Simulation summary

We ran PBE+D3(BJ) on Bi2Sb2S3Te3 (Cm) (-0.75% uniaxial strain along [010]) and found that its cell length a is 19.46 Å, its unit-cell edge length b is 4.110 Å, its c-axis length is 7.182 Å, its crystal density is 6.629 g cm⁻³, its average nearest-neighbor distance is 2.823 Å and its minimum first-shell distance around Bi is 2.738 Å.

We ran DFT-PBE on CuPSe2 (R3m) and found that its cell volume per atom is 22 Å³ per atom.

When Al6N5P (Cm) ((001) in-plane biaxial strain of -1%) is calculated with DFT-PBE, the strain energy is 2.364 meV atom⁻¹ and the average in-plane stress (tensile positive) is -3.098 GPa.

In experiments on MgAgY (P-62m), the volume is 23.37 Å³/atom (diffraction). We ran DFT-r2SCAN on MgAgY (P-62m) and found that its cell volume per atom is 23 Å³ per atom.

We ran DFT-PBEsol on Zn2MgO3 (P-3m1) ((0001) biaxial strain, ε∥ = +4.5%, ε⊥ = 0) and found that its ε(0) is 37.

When MnFe3 (C2/m) is calculated with DFT-PBE (remark: doubtful), the cell length a is 8.294 Å, the unit-cell edge length b is 2.475 Å, the c-axis length is 4.356 Å, the crystal density is 8.377 g cm⁻³, the average nearest-neighbor distance is 2.475 Å and the β angle of the conventional unit cell is 99.49 deg.

When ScInN2 (P3m1) (-0.75% biaxial strain in the (0001) plane) is calculated with DFT-PBEsol, the ε⊥ (normal to the (0001) plane) is 0.970 %.

When VAlAs2Br2 (I-4m2) ((001) in-plane biaxial strain of +2%) is calculated with DFT-PBE (remark: doubtful), the theoretical band gap is 0.0 eV.

When unstrained TiBaO3 (tetragonal, P4mm) is measured, the smallest direct gap is 3.13 eV (single crystal, 298 K, from k^2 extrapolation, optical absorption edge). We ran DFT-HSE06 on tetragonal TiBaO3 ((001) in-plane biaxial strain of -0.5%) and found that its theoretical lowest direct bandgap is 3.649 eV.

When InAlO3 (R32) is calculated with SevenNet-0 (machine-learned potential), the E_form is -2.2 eV/atom.

We ran DFT-r2SCAN on MoWS4 (R3m) ((0001) biaxial strain, ε∥ = +2.25%, ε⊥ = 0) and found that its hole eff. mass (directional harmonic avg.) is 0.581 mₑ.

We ran DFT-PBE on TiPbSb2 (R3m) (-3.6% [0001] uniaxial strain) and found that its cell length a is 4.690 Å, its c-axis length is 22.81 Å, its crystal density is 5.717 g cm⁻³, its average nearest-neighbor distance is 2.748 Å, its minimum first-shell distance around Sb is 2.606 Å and its d_max from Sb to its first coordination shell is 2.743 Å.